Calculated properties

LuLa4Sc3Si4 [C2/m], uniaxial [001] strain of -0.5%
functional: PET-OMAD-S (machine-learned potential)
strain energy: 0.186 meV atom⁻¹
longitudinal stress in uniaxial tension (+) or compression (−): -0.463 GPa

MoReS2Te2 [Imm2], +2% biaxial strain in (010), no Poisson relaxation
functional: DFT (PBEsol)
remark: doubtful
DOS near EF (about ±0.4 eV): 0.408 states/eV per atom

Pb2Ru2O5 [P4/mmm]
functional: MACE-MPA-0 (machine-learned potential)
C11: 240.6 GPa
C12: 131.6 GPa
C13: 113.2 GPa
C33: 149.4 GPa
C44: -18.62 GPa

LiCH3S3 [Pna2_1]
functional: r2SCAN+D4
remark: doubtful
me*: 6.25 m_e

ordered Si0.5Ge0.25Sn0.25 [P3m1]
functional: GFN1-xTB (tight binding)
mean atomic volume: 24.7 Å^3/atom

MgCuAl4O8 [F-43m]
functional: SevenNet-l3i5 (machine-learned potential)
remark: without LO-TO splitting
ω_max(Γ): 725 cm-1

β-AgI
functional: DFT (PBEsol)
VRH shear modulus G: 6.38 GPa
isotropic Young's modulus in the Voigt–Reuss–Hill (VRH) scheme: 18.03 GPa
C11: 42.93 GPa
C12: 31.00 GPa
C13: 28.03 GPa
measured: shear modulus 4.39 GPa (wurtzite, 298 K, Hill average of measured single-crystal constants, ultrasonic pulse), Young's modulus 12 GPa (β), C11 29.3 GPa (wurtzite, 298 K), C12 21.3 GPa (295 K), C13 19.6 GPa (wurtzite, 298 K)

NaBaZrBiO6 [P4/nmm]
functional: DFT (PBE)
remark: doubtful
me*: 0.37 m_e

ordered Ga0.5Al0.5P0.5Sb0.5 [Pmm2], +2% (010) biaxial strain
functional: r2SCAN meta-GGA
mean atomic volume: 25.2 Å^3/atom

fluorite CdF2
functional: DFT (PBE)
calculated direct band gap: 3.406 eV
measured: smallest direct gap 8.7 eV

ZrSe2 [P-3m1]
functional: rev-vdW-DF2
mean atomic volume: 25.6 Å^3/atom

ordered GaSe0.5S0.5 [P-3m1]
functional: PBE+D3
mean atomic volume: 23.7 Å^3/atom

ordered InSe0.5S0.5, 2D slab
functional: r2SCAN meta-GGA
minimum optical phonon frequency ω_min at the Γ point (imaginary modes negative): 72.47 cm-1

CsMgF3 [Pm-3m]
functional: DFT-LDA
calculated band-gap energy: 7.10 eV

BaLi2Se2 [I4/mmm]
functional: DFT-LDA
elastic Debye temperature θD: 286.9 K

MgPb [P4/mmm], +2.4% (001) biaxial strain
functional: PBE+D3(BJ)
remark: doubtful
strain energy: 3.189 meV atom⁻¹